Simulation summary

Crystal  Symmetry  Case  Functional  Remark  Result  experimental value
double perovskite strontium magnesium tungstate  I4/m  pressure: 5 GPa  GGA-PBE  -  lattice constant a 5.556 angstrom; c-axis lattice parameter 7.971 angstrom; ρ 6.470 g/cm³; average nearest-neighbour interatomic distance 2.074 angstrom; min. W–1NN distance 1.928 angstrom; distance from W to its farthest first-shell neighbor 1.932 angstrom  Sr2MgWO6 (I4/m) at ambient pressure: a = 5.588, c = 7.949 Å (295 K, X-ray diffraction)
KLaO$_6$Ti$_2$  Pmm2  -2.4% axial strain in the [001] direction  GGA-PBE  -  lattice constant a 3.940 angstrom; b-axis length 7.903 angstrom; c-axis lattice parameter 3.905 angstrom; ρ 5.049 g/cm³; average nearest-neighbour interatomic distance 2.096 angstrom; min. Ti–1NN distance 1.916 angstrom  -
Fe$_6$Ho$_3$Sn$_5$  Immm  -  GGA-PBE  -  lattice constant a 4.335 angstrom; b-axis length 10.05 angstrom; c-axis lattice parameter 12.34 angstrom  -
Au4In7Sb  Amm2  -  GGA-PBEsol  -  lattice constant a 4.642 angstrom; b-axis length 9.307 angstrom; c-axis lattice parameter 13.07 angstrom; ρ 10.07 g/cm³; average nearest-neighbour interatomic distance 2.822 angstrom; min. Sb–1NN distance 2.849 angstrom  -
Bi$_2$FeMnO$_6$  R3  -1.5% isotropic strain within the (0001) plane  GGA-PBEsol  -  lattice constant a 5.409 angstrom; c-axis lattice parameter 13.68 angstrom; ρ 8.979 g/cm³; average nearest-neighbour interatomic distance 2.013 angstrom; min. O–1NN distance 1.911 angstrom; distance from O to its farthest first-shell neighbor 2.055 angstrom  -
AgO$_2$Y  P6$_3$/mmc  +3.6% isotropic strain within the (0001) plane  GGA-PBE  -  lattice constant a 3.658 angstrom; c-axis lattice parameter 12.20 angstrom; ρ 5.375 g/cm³; average nearest-neighbour interatomic distance 2.131 angstrom; min. Y–1NN distance 2.330 angstrom; distance from Y to its farthest first-shell neighbor 2.330 angstrom  -
Al$_7$Co$_4$Cu$_3$  P3m1  -  GGA-PBE  -  lattice constant a 2.749 angstrom; c-axis lattice parameter 28.25 angstrom; ρ 5.526 g/cm³; average nearest-neighbour interatomic distance 2.472 angstrom; min. Al–1NN distance 2.431 angstrom; distance from Al to its farthest first-shell neighbor 2.851 angstrom  -
CoIrMn$_2$  C2/m  +1% isotropic strain within the (001) plane  GGA-PBEsol  not the ground state  lattice constant a 8.393 angstrom; b-axis length 2.586 angstrom; c-axis lattice parameter 4.286 angstrom; ρ 13.12 g/cm³; average nearest-neighbour interatomic distance 2.437 angstrom; min. Mn–1NN distance 2.376 angstrom  -